Calculated properties

* C12H12S4 (space group P21/c, no. 14), at p = 0.5 GPa: r²SCAN+D3(BJ)-ATM volume per atom 9.8 Å3/atom; vs experimental value: C12H12S4 (P21/c) at ambient pressure: volume = 10.66 Å³/atom (296 K, diffraction)
* ScGa2AlN4 (space group Pm, no. 6), shear strain of +4.5% between the [100] and [010] directions: GLLB-SC electron effective mass 0.29 m_e
* CrGeAl2 (space group I4/mmm), at 15 GPa: DFT (r2SCAN) volume per atom 13.2 Å3/atom
* La2BiAlO6 (space group I4/m, no. 87): B3LYP calculated bandgap 3.20 eV
* Li7Ni2 (space group P-31m, no. 162): DFT-LDA (remark: without LO-TO splitting) highest Γ-point phonon frequency 518 cm^-1
* ordered ScSb0.5As0.5 (space group R-3m, no. 166): DFT (r2SCAN) c13 56.56 GPa, c33 130.7 GPa, c44 62.79 GPa, ν_VRH 0.247, isotropic aggregate V_P 5.279 km/s, aggregate shear-wave velocity V_S 3.059 km/s
* Sc3Pd (space group Cmcm, no. 63): PET-OMat-S (machine-learned potential) volume per atom 21.9 Å3/atom
* Fe2PdMn6 (space group C2/m): TM (remark: not the ground state; doubtful) calculated bandgap 0.00 eV
* NbRuCoPt (space group Pmmm, no. 47), biaxially strained by +3% in the (001) plane, cell otherwise fixed: DFT (r2SCAN) D(E) averaged from about 0.2 eV below to about 0.2 eV above E_F 0.713 states/eV per atom, avg. Fermi velocity v_F 3.632 10⁵ m/s, E_strained − E_unstrained 45.30 meV atom⁻¹, half-trace of the in-plane stress tensor (compression negative) 16.38 GPa
* FePdS2 (space group P-6m2, no. 187), at p = 16 GPa: hybrid DFT (HSE06) D(E) averaged from about 0.2 eV below to about 0.2 eV above E_F 0.280 states/eV per atom
* Ni2Cu7 (space group P-31m, no. 162): DFT (PBEsol) bulk modulus K 184 GPa
* La2Ru2SnSi (space group P4mm, no. 99): DFT (r2SCAN) enthalpy of formation -0.69 eV/atom
* Mn2GeCl6 (space group C2/m), on the lattice of Mn2GeBr6: hybrid DFT (HSE06) calculated bandgap 4.25 eV
* Cu3IrGa8 (space group Pm-3m, no. 221): DFT (PBEsol) G_H 31.19 GPa, aggregate Young's modulus Y (VRH) 84.79 GPa, c11 128.6 GPa, c12 86.13 GPa, c44 40.37 GPa, ν_VRH 0.359
* Sc2PbSb (space group Cmcm, no. 63): DFT (PBEsol) θ_D^el 243.2 K
* AgRuNi2C (space group P4/mmm, no. 123): DFT (PBEsol) D(E) averaged from about 0.2 eV below to about 0.2 eV above E_F 1.111 states/eV per atom, G_H 92.66 GPa, aggregate Young's modulus Y (VRH) 245.7 GPa, c11 363.3 GPa, c12 175.6 GPa, c13 130.7 GPa